Computed values

triclinic Rb3NbTeS3 (space group P1) / r2SCAN+rVV10 / magnetic moment 0.0 μ_B/atom
rhombohedral chromium germanium telluride (space group R-3) / r2SCAN+rVV10 / cell volume per atom 28 Å^3/atom [lab value: volume = 27.36 Å³/atom (270 K, diffraction)]
tetragonal gallium(III) telluride (space group I-42d) / r2SCAN+rVV10 / E_f -0.4 eV per atom [lab value: Ga2Te3 (F-43m): formation enthalpy = -193 kJ/mol (298 K, calorimetry)]
triclinic BiCuBr4(100) (space group P-1) / r²SCAN / γ_surf 0.1 J/m2